r²SCAN run on Ag2BeSiTe4 (space group I-42m) finished: V/N = 28.2 A^3/atom
r²SCAN run on CsCl-type AuCd finished: V/N = 18.8 A^3/atom [observed: volume 18.30 Å³/atom (diffraction)]
r²SCAN run on Ba2Ti3Ta4O18 (space group P2_1/c) finished: V/N = 12.7 A^3/atom
GGA-PBEsol run on Cu3Nb2O8 (space group P-1) finished: V/N = 11.4 A^3/atom
r2SCAN+rVV10 run on SrAcIn4Bi4 (space group P-3m1) finished: V/N = 36.5 A^3/atom
r²SCAN run on Ba2ZnN2 (space group I4/mmm) finished: V/N = 22.5 A^3/atom [observed: volume 22.51 Å³/atom (diffraction)]
HSE06 run on Cu2MgIn2S5 (space group Cm) finished: V/N = 21.8 A^3/atom
r2SCAN0 run on Ca7Mg24CrO32 (space group C2/m) finished: V/N = 10.2 A^3/atom